First-principles data

Compound & Space group & System & Method & Remark & Result & measured \\
\hline
Al4P3As & Cm & - & PBE & - & theoretical density 2.663 g/cm3; average nearest-neighbor distance 2.393 Å; a 13.04 Å; lattice constant b 3.934 Å; c 6.809 Å; β angle of the conventional unit cell 100.0 ° & - \\
Zr2TiTaSi8 & P2, No. 3 & - & PBEsol & - & mean atomic volume 15.1 A^3/atom & - \\
YAuSb2 & P4/nmm, No. 129 & - & MACE-MPA-0 (machine-learned potential) & - & E_f -0.65 eV atom⁻¹ & - \\
HfTiSi2 & P21/m & +2.25% shear strain between [010] and [100] & PBE & - & average nearest-neighbor distance 2.522 Å; smallest first-neighbour distance of silicon 2.402 Å; longest Si bond length in the first coordination shell 2.842 Å & - \\
Sr3P2As4Cl4 & P3m1 & - & r2SCAN+rVV10 & doubtful: it includes the strain energy of another functional's geometry & E_f -0.97 eV atom⁻¹ & - \\
BaSrZr2O6 & Amm2, No. 38 & -0.5% biaxial strain in the (001) plane & PBEsol & - & mean atomic volume 14.3 A^3/atom & - \\
GaAlO3 & Cm & -1% biaxial strain in the (001) plane & PBEsol & - & theoretical E_g^dir 3.421 eV & GaAlO3 (alloy, R-3c): band gap = 6.45 eV (film, XPS energy-loss onset) \\
LuBa2Cu3O6 & P4/mmm, No. 123 & - & PBE & - & theoretical band gap 0.00 eV & - \\
In2GaAlSb4 & Pmm2, No. 25 & - & MACE-MPA-0 (machine-learned potential) & - & lowest q = 0 optical phonon frequency ν_opt (minus sign if imaginary) 45.45 cm^-1 & - \\
ordered In0.5Sc0.5N & P3m1, No. 156 & +2% biaxial strain in the (0001) plane & PBEsol & - & m_e* 0.18 m_0 & - \\
copper indium selenide & P-4m2, No. 115 & -2% biaxial strain in the (001) plane & r2SCAN & - & E_strained − E_unstrained 4.150 meV atom⁻¹; average of the two in-plane principal stresses (tension taken as positive) -1.371 GPa & - \\
boron nitride & P-6m2, No. 187 & -0.8% biaxial strain in the (0001) plane & GFN1-xTB (tight binding) & without LO-TO splitting & highest-frequency Γ mode without LO–TO splitting 1303 cm^-1 & unstrained BN (hexagonal, AA' stacking, P63/mmc): highest zone-centre phonon = 1367 cm⁻¹ (infrared spectroscopy) \\
YSc2N3 & P-3m1, No. 164 & - & r2SCAN & without LO-TO splitting & highest-frequency Γ mode without LO–TO splitting 635 cm^-1 & - \\
WMo2S6 & - & free-standing 2D crystal & revPBE & - & electron affinity 4.12 eV & - \\
WSSe & P-3m1, No. 164 & +1% biaxial strain in the (0001) plane & PBE+D3(BJ) & doubtful: the gap is so narrow that the bands may be inverted & orientationally averaged effective hole mass (harmonic average) 0.839 m_0 & - \\
PbHg4S5 & Imm2, No. 44 & +1% biaxial strain in the (100) plane & PBE & - & mean atomic volume 28.9 A^3/atom & - \\
AlB7N8 & Fmm2, No. 42 & at 2 GPa & HSE06 & - & theoretical E_g^dir 4.991 eV & - \\
baddeleyite titanium(IV) oxide & - & - & HSEsol & - & theoretical band gap 3.66 eV & TiO2 (anatase, I41/amd): band gap = 3.2 eV (bulk) \\
cubic PbTiO3 & Pm-3m & - & PBEsol & - & G_H 99.17 GPa; VRH Young's modulus 253.7 GPa; single-crystal elastic constant C11 320.0 GPa; single-crystal elastic constant C12 127.4 GPa; single-crystal elastic constant C44 101.1 GPa & C11 = 234 GPa (cubic paraelectric, 783 K), C44 = 62 GPa (cubic paraelectric, 783 K); PbTiO3 (P4mm): Young's modulus = 81 GPa (298 K) \\
WMoS3Se & - & free-standing 2D crystal & PBEsol & - & a 3.177 Å; lattice constant b 5.494 Å; average nearest-neighbor distance 2.412 Å; vertical distance between the top and bottom atoms 3.279 Å & - \\
orthorhombic plumbous chloride & - & +3.6% biaxial strain in the (010) plane, other dimensions held & PBEsol & without LO-TO splitting & highest-frequency Γ mode without LO–TO splitting 215 cm^-1 & - \\
cubic cadmium thioindate & - & - & PET-OMat-S (machine-learned potential) & - & isotropic aggregate V_P 4.441 km s⁻¹; polycrystalline shear wave velocity 2.156 km s⁻¹; θ_D from elastic constants 250.4 K & Debye temperature = 480 K (200 K, calorimetric, effective value from heat capacity at this temperature) \\
elpasolite cesium lithium lanthanum chloride & - & - & PBE & - & theoretical band gap 4.55 eV & - \\
Ni2In3 & P-3m1 & at 3 GPa & r2SCAN & - & electronic DOS in a window of about ±0.2 eV centered on the Fermi energy 0.295 states/eV per atom & - \\